Calculated properties

Formula & Symmetry & Case & Functional & Volume [Å³ per atom] & experimental value \\
\hline
NaReN2 & P-6m2 & - & DFT-r2SCAN & 10.5 & - \\
CuPtSbS₂ & #36 & - & DFT-r2SCAN & 19.1 & - \\
Pb₃Br₂F₄ & #164 & - & HSE06+D3 & 22.7 & - \\
TlCu₅Se₃ & #1 & - & DFT-r2SCAN & 18.6 & - \\
Fe₂PdSb₂Te₄ & #14 & - & r2SCAN+rVV10 & 23.1 & - \\
SrNiGe & #64 & - & DFT-r2SCAN & 23.0 & SrNiGe (Pnma): volume = 22.71 Å³/atom (293 K, diffraction) \\
CsLa2Th2Ni4 & Immm & - & r2SCAN+rVV10 & 27.4 & - \\
CdP₂H₆Br₂ & #12 & - & r2SCAN+rVV10 & 16.9 & - \\
YFe₂B₂ & #139 & no spin & DFT-r2SCAN & 12.2 & - \\
LuAcAg₂ & #225 & - & DFT-r2SCAN & 26.8 & - \\
ThTeCl₂ & #11 & - & r2SCAN+D4 & 28.1 & - \\
Pb₂AlSbO₆ & #225 & - & r2SCAN+rVV10 & 11.9 & - \\
MnFeCo₄Ge₂ & #38 & - & DFT-r2SCAN & 11.6 & - \\
Tl2Cd2O3 & C2/m & - & r2SCAN+rVV10 & 17.7 & - \\
UAu₂Pb & #123 & - & DFT-r2SCAN & 23.6 & - \\
C15 LaRu₂ & #227 & - & DFT-r2SCAN & 18.9 & volume = 19.05 Å³/atom (diffraction) \\